First-principles data

## ZrO2 [Pca21]
DFT-PBEsol results
hole mass (harmonic mean over directions): 1.928 m_e

## 2H delafossite copper aluminum oxide, shear strain of +2.25% between the [1$\bar{1}$00] and [0001] directions
hybrid DFT (HSE06) results
mean distance to the nearest neighbour: 1.877 Å
shortest distance from Cu to its first shell of neighbours: 1.866 Å
longest distance from Cu to its first shell of neighbours: 1.866 Å

## CaGeO3 wollastonite [P-1], +1.6% biaxial strain in the (001) plane
PET-OMAD-S (machine-learned potential) results
volume: 14.7 Å³/atom
experiment: unstrained CaGeO3 (P-1): volume 14.31 Å³/atom (diffraction)

## Y2S2Te [I4/mmm]
hybrid DFT (HSE06) results
computed smallest direct gap: 1.745 eV
median energy of the optical transitions: 4.623 eV

## C$_{2}$H$_{18}$CdN$_{2}$O$_{12}$S$_{2}$ [P$\bar{1}$], biaxially strained by +0.8% in the (001) plane
r2SCAN+D3(BJ) results
volume: 8.9 Å³/atom
experiment: unstrained C2H18CdN2O12S2 (P-1): volume 9.09 Å³/atom (293 K, diffraction)

## 2H-TaLiS$_{2}$, uniaxial [1$\bar{1}$00] strain of -1%
DFT-PBEsol results
remark: doubtful
electron effective mass: 0.45 m_e

## Ga$_{2}$Mn [P4/mmm]
MACE-MPA-0 (machine-learned potential) results
formation energy: -0.22 eV/atom

## Ga$_{2}$ZnAu$_{9}$ [P4/mmm]
DFT-PBEsol results
remark: doubtful
reflectance at 589 nm: 69.17 %
refractive index at 589 nm: 1.480
extinction coefficient at 589 nm: 3.613
refractive index at 193 nm: 1.358

## Pu2Co [P-62m]
DFT-PBEsol results
density of states within about 0.2 eV of the Fermi level: 3.404 states/eV per atom
spin polarisation near the Fermi level: 71.24 %
largest spin moment on one atom: 4.755 μB

## HfMnF$_{6}$ [R$\bar{3}$]
TM results
magnetic moment: 0.62 μB/atom

## ZnY2Pd3 [P4/mmm], +2% biaxial strain in the (001) plane
DFT (LDA) results
volume: 18.2 Å³/atom

## Cu$_{8}$Hg [I4/mmm]
DFT-PBEsol results
volume: 12.3 Å³/atom